Computed values

| Crystal | Symmetry | Case | experiment | Functional | Remark | Result |
|---|---|---|---|---|---|---|
| Bi2Sb2Se3Te3 | Cm | (010) surface, 6.3 Å film | - | DFT-LDA | - | surface energy 0.5 J/m² |
| InGaS3 | R3c | neutral Ga-on-In antisite, 40-atom cell | - | r2SCAN meta-GGA | - | mean outward shift of the defect site's first shell of neighbours -0.104 Å; largest shift of a host atom 0.135 Å |
| Pb3Se2Te(001) slab | Immm, #71 | 13.2 Å thick | - | DFT (PBEsol) | - | ionization potential 4.6 eV |
| NiAs-type FeTe(10-10) slab | - | 3.6 Å thick | FeTe (P4/nmm): work function 4.43 eV (film, 10 layers, (001) face, UPS) | DFT (PBE) | - | work function 4.5 eV |
| InLiOTe | Pmm2, #25 | - | - | DFT (PBE) | - | density of states within about 0.4 eV of the Fermi level 0.193 states/eV per atom |
| ThSiO4 | I41/amd | (110) surface, 7.6 Å film | - | r²SCAN+SOC | doubtful: it includes the strain energy of another functional's geometry | surface energy 1.3 J/m² |
| PbAu2BaO4 | C2/m, #12 | - | - | DFT (PBE) | - | shear modulus (Hill average) 16.33 GPa; Young's modulus (Hill average) 44.90 GPa |
| β-AlLi(110) slab | Fd-3m, #227 | 11.2 Å thick | - | r²SCAN+D3(BJ) | - | work function 4.1 eV |
| InGe2NbO8 | I-4m2, #119 | - | - | SevenNet-l3i5+D3(BJ) (machine-learned potential) | - | bulk modulus 191 GPa |
| ReW2O9 | P-3m1, #164 | - | - | revPBE | - | density of states within about 0.4 eV of the Fermi level 0.142 states/eV per atom |
| α-PbO2-type SnO2 | Pbcn | neutral O vacancy, 48-atom cell | SnO2 (Pbcn): band gap 3.74 eV (film, optical transmission) | DFT (PBEsol) | - | computed widest gap near the Fermi level 1.130 eV; computed gap between filled and empty levels 1.130 eV |
| L12 PtNi3 | Pm-3m | - | - | EAM (force field) | - | bulk modulus 211 GPa |
| BaCaF2Cl2 | P4mm | S substituting for Cl (13-fold site), 12.5% S | - | DFT-LDA | - | lattice constant a 4.038 Å; lattice constant c 6.908 Å; mean distance from the doped site to its 13 nearest neighbours 3.328 Å; change in volume per atom 0.325 % |
| ZrHf2S4Te2 | - | ultrathin sheet | - | r2SCAN meta-GGA | - | lattice constant a 6.539 Å; lattice constant b 11.31 Å; height between the outermost atoms 3.731 Å |
| rutile-type SiO2(100) slab | - | 19.0 Å thick | bulk SiO2 (P42/mnm): optical gap 8.75 eV (single crystal, 290 K, optical absorption threshold) | r2SCAN meta-GGA | - | computed smallest direct gap 5.212 eV |
| CuAgS | Cmcm, #63 | Zn incorporated on the Cu sublattice, 25% Zn doping | - | DFT (PBE) | - | lattice constant a 3.949 Å; lattice constant b 6.754 Å; lattice constant c 8.947 Å; mean distance from the doped site to its 3 nearest neighbours 2.380 Å; change in volume per atom 2.992 % |
| AlTiO3 | R3c, #161 | - | - | r²SCAN+rVV10 | doubtful: it includes the strain energy of another functional's geometry | energy of formation -3.2 eV per atom |
| MnTiSr2O6 | P4/mmm, #123 | - | - | rSCAN | - | computed band gap 0.4 eV |
| Ga8Se5S3 | - | ultrathin sheet | - | HSE06@PBE | doubtful | electron affinity 3.4 eV |
| bcc Fe | Im-3m, #229 | - | ordered moment 2.18 μB (for Fe, net of 3d and 4s parts, neutron diffraction) | r2SCAN meta-GGA | - | density of states within about 0.4 eV of the Fermi level 0.777 states/eV per atom; spin polarisation near the Fermi level -64.88 %; largest spin moment on one atom 2.715 μB |
| HfZr3 | P63/mmc | - | - | DFT (PBEsol) | - | energy of formation 0.0 eV per atom |
| SbBr3 | C2/m, #12 | - | - | vdW-DF | - | computed smallest direct gap 2.271 eV |
| Ge7Si | P3m1 | Bi substituting for Si, 1 in 4 | - | PET-OMAD-S (machine-learned potential) | - | substitution energy 1.0 eV |
| CsCl-type RuTi | - | neutral Ti vacancy, 32-site supercell, μ_Ti at the Ti-rich limit | - | revTPSS | doubtful: it includes the strain energy of another functional's geometry | defect formation energy 4.5 eV |